First-principles data

Crystal, Space group, Case, Theory, Result, lab value
Ge₂Pd₅Sr, "Immm, no. 71", -, PET-OMat-S (machine-learned potential), E_f -0.63 eV per atom, -
C₅H₅NO, "P4₁2₁2, no. 92", at a pressure of 2 GPa, HSE06+D3, a 5.466 Å; cell parameter along the c axis 13.31 Å; density 1.588 g/cm3; mean nearest-neighbour distance 1.115 Å; shortest C nearest-neighbour distance 1.078 Å; distance from C to its farthest first-shell neighbor 1.082 Å, "C5H5NO (P41212) at ambient pressure: a = 5.661, c = 13.625 Å (295 K, diffraction)"